alarsite (AlAsO4) by PBEsol → density 3.304 g/cm³, mean distance to the nearest neighbour 1.706 Å, lattice constant a 5.050 Å, lattice constant c 11.33 Å, mean distance from the As site to its 4 nearest neighbours 1.697 Å; vs experiment: density = 3.25 g/cm³ (trigonal, 298 K), a = 5.028, c = 11.228 Å (low-quartz type, single crystal, 300 K, single-crystal X-ray diffraction)
ordered Ba0.5Ca0.5ZrO3 [Pmm2, #25] by PBEsol → density 5.256 g/cm³, mean distance to the nearest neighbour 2.161 Å, lattice constant a 4.140 Å, lattice constant b 8.259 Å, lattice constant c 4.212 Å, mean distance from the Ca site to its 4 nearest neighbours 2.397 Å